Formula	Symmetry	Functional	Remark	Result	lab value
PbSi3Ge4	Cm	r²SCAN	-	density 5.145 g/cm³; mean distance to the nearest neighbour 2.435 Å; lattice constant a 15.04 Å; lattice constant b 4.020 Å; lattice constant c 6.998 Å; β of the conventional cell 117.4 °	-
GaAlNSb	P3m1	PBE	-	density 5.345 g/cm³; mean distance to the nearest neighbour 2.275 Å; lattice constant a 3.160 Å; lattice constant c 16.70 Å; mean distance from the N site to its 4 nearest neighbours 1.933 Å	-
cubic Mg7Mn	Fm-3m, cubic	PBE	not the ground state	density 2.178 g/cm³; mean distance to the nearest neighbour 3.119 Å; lattice constant a 8.821 Å; mean distance from the Mn site to its 12 nearest neighbours 3.119 Å	-
monoclinic TiHf2NbO8	C2/m, monoclinic	PBE	-	density 7.114 g/cm³; mean distance to the nearest neighbour 2.034 Å; lattice constant a 9.641 Å; lattice constant b 6.289 Å; lattice constant c 4.818 Å; β of the conventional cell 90.59 °	-
tetragonal Pb2ZrTiO6	P4/mmm, tetragonal	PBE	-	density 7.977 g/cm³; mean distance to the nearest neighbour 2.173 Å; lattice constant a 5.743 Å; lattice constant c 4.099 Å; mean distance from the Zr site to its 6 nearest neighbours 2.078 Å	-
L12 PdFe3	Pm-3m	PBE	-	density 8.792 g/cm³; mean distance to the nearest neighbour 2.635 Å; lattice constant a 3.726 Å; mean distance from the Fe site to its 12 nearest neighbours 2.635 Å	a = 3.818 Å (diffraction)
Hg3SeTe2	C222	r²SCAN	-	density 8.633 g/cm³; mean distance to the nearest neighbour 2.804 Å; lattice constant a 4.583 Å; lattice constant b 7.715 Å; lattice constant c 10.18 Å; mean distance from the Hg site to its 4 nearest neighbours 2.827 Å	-
orthorhombic Ga2Al2SbAs3	Amm2, orthorhombic	PBEsol	-	density 4.624 g/cm³; mean distance to the nearest neighbour 2.479 Å; lattice constant a 4.092 Å; lattice constant b 8.192 Å; lattice constant c 11.57 Å; mean distance from the Sb site to its 4 nearest neighbours 2.589 Å	-